Computed values

When a 2D form of CrPS₄ (+1% biaxial strain in its plane) is calculated with DFT-PBE, the largest local magnetic moment (spin contribution) is 3.144 μ_B.

We ran DFT-PBE on Hf₂Si₂SeS (P4mm) (+0.5% uniaxial strain along [001]) and found that its lattice parameter along the a axis is 3.555 Å, its c lattice constant is 8.396 Å, its density is 8.204 g/cm^3, its nearest-neighbor distance averaged over all atoms is 2.641 Å, its minimum distance from Se to its nearest neighbors is 2.738 Å and its longest center-to-vertex distance in the Se coordination polyhedron is 2.738 Å.

When wurtzite GaN (P6₃mc) (-1% biaxial strain in the (0001) plane) is calculated with PET-MAD-S 1.6+D3(BJ) (machine-learned potential), the volume per atom is 11.1 Å³ per atom. As measured, unstrained GaN (P63mc) has a volume of 11.52 Å³/atom (diffraction).

We ran DFT-PBEsol on KRbMn2F6 (Fm-3m) (+0.75% biaxial strain in the (001) plane) and found that its largest local magnetic moment (spin contribution) is 4.852 μ_B.

When ordered AlTe₀.₅Se₀.₅ (P-6m2) (+1.5% shear strain between [11-20] and [0001]) is calculated with r2SCAN+D4 (remark: doubtful), the electron effective mass m* is 0.48 m₀.

When InGa3N4 (Pm) (+2% uniaxial strain along [010], other dimensions held) is calculated with DFT-PBE, the lowest ω_opt(Γ) (< 0 if imaginary) is 105.1 cm^-1.

We ran SevenNet-l3i5 (machine-learned potential) on In₃PAsSb (Cm) (+2.4% biaxial strain in the (100) plane, other dimensions held) and found that its total energy per atom referenced to zero strain is 11.18 meV/atom and its average of the two in-plane principal stresses (tension taken as positive) is 2.330 GPa.

We ran DFT-PBE on ordered Sn₀.₁₂₅Ge₀.₈₇₅ (P-43m) and found that its density is 5.119 g/cm^3, its nearest-neighbor distance averaged over all atoms is 2.534 Å, its lattice parameter along the a axis is 5.881 Å and its average distance from the Ge site to its 4 nearest neighbors is 2.536 Å.

We ran PBE+D3(BJ) on ZrPtS₂Se₂ (C2/m) (-0.5% biaxial strain in the (100) plane) and found that its theoretical bandgap energy is 0.00 eV.

When Ba2ZrTiO6 (P4mm) (at 6 GPa) is calculated with DFT (r2SCAN) (remark: doubtful: it includes the strain energy of another functional's geometry), the enthalpy difference with respect to the Pmm2 structure is -10.10 meV/atom.

When 1H-CaAlSi (P-6m2) (+0.5% biaxial strain in the (0001) plane) is calculated with MACE-MPA-0 (machine-learned potential) (remark: without LO-TO splitting), the highest phonon wavenumber at q = 0 (without LO–TO splitting) is 423 cm^-1.

We ran PET-OMat-S (machine-learned potential) on NiO (R-3m) (+3% biaxial strain in the (0001) plane, other dimensions held) and found that its total energy per atom referenced to zero strain is 21.66 meV/atom and its average of the two in-plane principal stresses (tension taken as positive) is 11.62 GPa.

When a sheet of VSnSe3S (+0.8% biaxial strain in its plane) is calculated with MACE-MPA-0 (machine-learned potential), the total energy per atom referenced to zero strain is 0.911 meV/atom and the mean normal membrane stress (tension positive) is 0.448 N/m.

We ran SevenNet-0 (machine-learned potential) on ordered ZnS₀.₅Se₀.₅ (P3m1) (+1% biaxial strain in the (0001) plane) (remark: without LO-TO splitting) and found that its highest phonon wavenumber at q = 0 (without LO–TO splitting) is 258 cm^-1.

When RuCoPtAg (Pmmm) (at 3 GPa) is calculated with LDA (VWN), the magnetic moment is 0.63 Bohr magnetons per atom.

We ran DFT-PBE on cubic Laves phase NaAu₂ (remark: doubtful) and found that its nearest-neighbor distance averaged over all atoms is 2.967 Å, its lattice parameter along the a axis is 7.936 Å and its average distance from the Au site to its 6 nearest neighbors is 2.806 Å. In the lab, it shows a = 7.818 Å (298 K).

When Na₂HgCl₃ (P-3m1) is calculated with PET-OMAD-S (machine-learned potential), the lowest ω_opt(Γ) (< 0 if imaginary) is 44.61 cm^-1.

We ran hybrid DFT (HSE06) on cubic Rb₂SnI₆ (+2.4% biaxial strain in the (001) plane, other dimensions held) and found that its theoretical lowest direct bandgap is 1.032 eV.

When PbBr₂ (P4₂/mnm) (+1% biaxial strain in the (001) plane) is calculated with HSE06@PBE, the theoretical bandgap energy is 3.07 eV. In experiments on unstrained PbBr2 (Pnma), the band gap is 4.1 eV (8 K, two-photon excitation spectroscopy).

When BiMn₂VO₇ (Cm) (+2% biaxial strain in the (001) plane) is calculated with DFT-PBE, the theoretical bandgap energy is 0.46 eV.

We ran DFT (LDA) on ordered GaSb₀.₅As₀.₅ (P-4m2) (+3% biaxial strain in the (100) plane) and found that its c lattice constant is 17.98 Å, its density is 5.370 g/cm^3, its nearest-neighbor distance averaged over all atoms is 2.543 Å, its minimum distance from As to its nearest neighbors is 2.487 Å, its longest center-to-vertex distance in the As coordination polyhedron is 2.532 Å and its out-of-plane strain normal to (100) is -1.577 %.

We ran DFT-PBEsol on Pb₃Se₂Te (C2/c) and found that its E_f is -0.46 eV per atom.

We ran DFT-PBEsol on SrHg₄S₅ (R-3m) and found that its E_f is -0.43 eV per atom.

We ran PBE0 on CdZnSc4O8 (F-43m) and found that its theoretical lowest direct bandgap is 5.534 eV.

We ran AM05 on NaNiO₂ (P2₁/c) (+2% biaxial strain in the (001) plane) (remark: doubtful) and found that its electronic density of states near the Fermi level (within about 0.2 eV) is 0.237 states/eV per atom and its spin polarization around the Fermi energy is 86.35 %.

We ran SevenNet-0 (machine-learned potential) on NbZrO4 (P-4m2) (-1.2% biaxial strain in the (001) plane) and found that its total energy per atom referenced to zero strain is 4.123 meV/atom and its average of the two in-plane principal stresses (tension taken as positive) is -4.860 GPa.

We ran optB88-vdW on MgHgI4 (P-4m2) (-0.75% biaxial strain in the (001) plane) (remark: without LO-TO splitting) and found that its highest phonon wavenumber at q = 0 (without LO–TO splitting) is 316 cm^-1.

We ran DFT-PBE on Au3AgSn4 (P2/m) (on the lattice of Au3CuSn4) and found that its electronic density of states near the Fermi level (within about 0.2 eV) is 0.344 states/eV per atom.

When Li2AgAl (Fm-3m) (on the lattice of Li2AgSn) is calculated with RPBE, the theoretical bandgap energy is 0.00 eV.

When Fe₂PtNi (R-3m) is calculated with DFT (LDA), the electronic density of states near the Fermi level (within about 0.2 eV) is 0.881 states/eV per atom, the mean magnitude of the group velocity on the Fermi surface is 3.542 10⁵ m/s, the spin polarization around the Fermi energy is -57.43 % and the largest local magnetic moment (spin contribution) is 2.668 μ_B.

We ran PET-OMat-S (machine-learned potential) on half-Heusler ScNiSb (F-43m) (remark: without LO-TO splitting) and found that its highest phonon wavenumber at q = 0 (without LO–TO splitting) is 240 cm^-1.

When MoAg (Cmmm) (-2.4% biaxial strain in the (100) plane) is calculated with DFT-PBEsol, the theoretical bandgap energy is 0.00 eV.